Calculated properties

formula	symmetry	functional	result	observed
Zr2C	Pnma	r2SCAN	absorption of a small sphere in water (400 to 700 nm) 16 μm²/μm³; absorption of a small sphere in water (700 to 1350 nm) 8.2 μm²/μm³	-
lead technetium oxide PbTcO₄	P2₁/c	r2SCAN	nearest neighbours (Tc–O) 1.76 Å; nearest neighbours (Pb–O) 2.41 Å	-
intermetallic TaPd₉Al₂	P4/mmm	r2SCAN	states at the Fermi level 0.35 per eV per atom	-
Ba2YTaO6	I4/m	GW (G0W0@r2SCAN)	calculated band gap 5.59 eV	Ba2YTaO6 (Fm-3m): band gap 4.6 eV (powder, diffuse reflectance)
sodium rhodium fluoride Na₂RhF₅	Cmcm	r2SCAN	field gradient Vzz (Na) 0.58 ×10²¹ V/m²; field gradient's asymmetry (Na) 0.18; quadrupole coupling size (Na) 1.46 MHz; highest NQR line (Na) 0.733 MHz; field gradient Vzz (Rh) 10.2 ×10²¹ V/m²; field gradient's asymmetry (Rh) 0.23	-
Pb₂SrO₂Te	P2₁/m	r2SCAN+rVV10	volume 24.5 Å³/atom	-
Li3SbO3	I-43m	r2SCAN	electron density of states mass 3.4 m_e; effective density of conduction states at 300 K 1.6e+20 per cm³; distance to the next conduction band 0.00 eV; hole mass 5.4 m_e; hole density of states mass 11 m_e; effective density of valence states at 300 K 9.4e+20 per cm³	-
lanthanum iridium germanide La₃IrGe₃	C2/m	r2SCAN	magnetic moment 0.13 μB/atom	-